Simulation summary

compound  symmetry  system  functional  remark  result  experiment
Li₃WBr₆  Fm-3m, cubic  -  DFT-PBEsol  -  density ρ 4.285 g/cm³; average nearest-neighbor distance 2.739 angstrom; cell length a 10.20 angstrom; average distance from the Br site to its 2 nearest neighbors 2.549 angstrom  -
Hg4Zn4S7Se  P3m1  -4.5% uniaxial strain along [0001], other dimensions held  PET-OMat-S (machine-learned potential)  -  strain energy 17.15 meV/atom; uniaxial stress σ (positive in tension) -5.213 GPa  -
rutile niobium(IV) oxide  -  -  DFT-PBEsol  -  cell volume per atom 11.7 Å³ per atom  NbO2 (I41/a): volume 11.72 Å³/atom (diffraction)
NaBiTe2  P4/mmm  -  DFT-PBE  -  average DOS within approximately ±0.2 eV of the Fermi level 0.231 states/eV per atom  -
NbWMo₂  P2/m, monoclinic  biaxially strained by -1% in the (001) plane  DFT-PBE  -  cell volume per atom 16.2 Å³ per atom  -
Ti₃ZrNb₂N₆  P3m1, trigonal  -  PET-OMat-S (machine-learned potential)  -  bulk modulus K 264 GPa  -
Sc₄YInN₆  Pm, monoclinic  -  DFT (LDA)  doubtful: it includes the strain energy of another functional's geometry  formation energy per atom -2.10 eV/atom  -
TiNb  Pmmn, orthorhombic  -  DFT-PBE  doubtful  Fermi-surface average of vF 2.783 10⁵ m/s  -